First-principles data

HgZnSeTe (space group P3m1) by DFT (PBE) -> stiffness matrix element C44 14.43 GPa, Poisson's ratio from the Hill-averaged bulk and shear moduli 0.323, polycrystalline P-wave velocity 3.153 km s⁻¹, transverse elastic wave velocity in the polycrystal 1.611 km s⁻¹, Debye temperature ΘD from the average sound velocity 172.9 K
α-PbO2-type SnO2, Ga dopant on a Sn site (Ga_Sn), on 1 of 8 sublattice sites by DFT (r2SCAN) -> substitution energy 1.90 eV
Ge2As2Te5 (space group P-3m1), Sb substituting for Te (next to 6 Ge), 1 in 20 by rev-vdW-DF2 -> substitution energy 0.63 eV
NbWGeSi3 (space group Amm2), neutral vacancy on the Si sublattice (V_Si) (next to 3 Ge, 3 Nb, 2 Si and 2 W), 36-atom simulation cell by DFT (PBEsol) -> electronic DOS in a window of about ±0.4 eV centered on the Fermi energy 0.363 states/eV per atom
NaCrO2 (sodium chromium oxide) (space group C2/m) by DFT (PBE) -> calculated widest band gap in the vicinity of the Fermi level 1.646 eV, calculated highest occupied to lowest unoccupied eigenvalue gap 1.646 eV
Mg-Sn compound Mg3Sn, slab cut parallel to the (0001) plane, approximately 10 Å thick, with Ag on the outermost Mg sites by DFT-LDA (remark: doubtful) -> electronic DOS in a window of about ±0.2 eV centered on the Fermi energy 0.435 states/eV per atom
Ta4N5 (tantalum nitride) (space group I4/m), S dopant on a N site (S_N) (5-fold site), on 1 of 20 sublattice sites by DFT (r2SCAN) -> electronic DOS in a window of about ±0.4 eV centered on the Fermi energy 0.191 states/eV per atom
MgPbSeTe (space group R3m) by DFT (r2SCAN) -> a-axis length 4.243 Å, lattice constant c 21.32 Å
(11-20) Nb2CO surface (space group P-6m2), d_slab = 9.0 Å by DFT (PBEsol) -> electronic DOS in a window of about ±0.2 eV centered on the Fermi energy 0.648 states/eV per atom
Ba4ZrSnTi2O12 (space group Pmm2) by SevenNet-0 (machine-learned potential) -> incompressibility 120 GPa
K-Pb compound KPb2 (space group Fd-3m) by PET-OMat-S (machine-learned potential) -> average volume per atom 36.7 A^3/atom; vs measured: KPb2 (P63/mmc): volume = 34.44 Å³/atom (diffraction)
wurtzite AlP (space group P63mc), (10-10) surface, 16.8 Å film by hybrid DFT (HSE06) -> calculated band gap 2.55 eV; vs measured: bulk AlP (zincblende, F-43m): band gap = 2.45 eV (298 K, indirect)
InGaSSe (space group R3m), Hg dopant on an In site (Hg_In), on 1 of 7 sublattice sites by PBE+D3(BJ) -> a-axis length 3.791 Å, lattice constant c 23.98 Å, mean distance between the dopant and its 4 nearest neighbours 2.668 Å, per-atom volume change ΔV/V0 -1.323 %
BaGeO3 (space group P212121) by SevenNet-0 (machine-learned potential) -> formation energy -2.34 eV per atom
BaSrZrTiO6 (space group F-43m) by PBEsol+U (remark: doubtful: the cell and its end members may not have kept one structure) -> energy relative to the composition-weighted average of Ba2ZrTiO6 and Sr2ZrTiO6 in their Fm-3m forms 3.748 meV/atom
TaSiAs (space group P4/nmm), neutral vacancy on the Si sublattice (V_Si), 24 atoms per supercell, pure elements as reference by DFT (PBEsol) -> defect formation enthalpy ΔHf 2.29 eV
In2GaAs3 (indium gallium arsenide) (space group P3m1) by r2SCAN+D3(BJ) -> calculated band gap 0.00 eV
SiO2 (space group C2), neutral Cu at an interstitial site (Cu_i), 36-atom supercell, O-rich conditions by MACE-MPA-0+D3(BJ) (machine-learned potential) -> defect formation enthalpy ΔHf 2.29 eV
ScInAlGaO6 (space group R3) by MACE-MPA-0 (machine-learned potential) -> incompressibility 167 GPa
InNbSe2Te2 (space group P2/m), I dopant on a Te site (I_Te), 25% I-doped by PBE+D3(BJ) (remark: doubtful) -> unit-cell parameter b 3.773 Å, per-atom volume change ΔV/V0 3.235 %
Li2SnF6 (lithium tin fluoride) (space group P-31m) by r2SCAN+D3(BJ) -> calculated minimum direct band gap 6.416 eV
Ni9Al2Ge (nickel aluminum germanide) (space group P-3m1), (0001) facet, d_slab = 12.2 Å by DFT (r2SCAN) -> electronic DOS in a window of about ±0.2 eV centered on the Fermi energy 0.710 states/eV per atom, spin polarization near EF -52.39 %, max. atomic spin moment ms 0.373 μB
MgZnTe2 (magnesium zinc telluride) (space group Pmn21) by DFT (PBE) -> average volume per atom 31.8 A^3/atom
NiCuAl3 (space group P3m1), Co substituting for Ni, 25% Co by DFT-LDA -> electronic DOS in a window of about ±0.4 eV centered on the Fermi energy 0.226 states/eV per atom
RuGe (ruthenium germanide) (space group Pm-3m), (110) facet, d_slab = 4.3 Å by DFT (PBEsol) -> WF 4.73 eV
InGaNSb (space group P3m1) by PET-OMat-S (machine-learned potential) -> formation energy 0.12 eV per atom
3R-MoS2 (space group R3m), isolated sheet, 3-layer stack by PBE+rVV10L (remark: doubtful) -> EA 4.32 eV; vs measured: MoS2 (P63/mmc): electron affinity = 4 eV
zinc blende AlAs by DFT (PBEsol) -> ⟨ε∞⟩ 9.565; vs measured: electronic permittivity = 8.16 (sphalerite, extrapolated to high frequency)
ReNCl4 (space group I4), S dopant on a N site (S_N), on 1 of 4 sublattice sites by DFT (r2SCAN) -> net magnetic moment of the simulation cell (spin only) 1 μB, max. atomic spin moment ms 0.525 μB
InGaS2 (space group P3m1) by MACE-MPA-0+D3(BJ) (machine-learned potential) -> average volume per atom 24.2 A^3/atom
VPtNi (space group Imm2), (010) surface, 9.1 Å film by DFT (PBE) -> mean nearest-neighbor separation 2.526 Å, geometric slab thickness excluding atomic radii 7.353 Å, closest atom–atom distance 2.472 Å
TaGeSi (space group P3212) by DFT (PBE) -> formation energy -0.32 eV per atom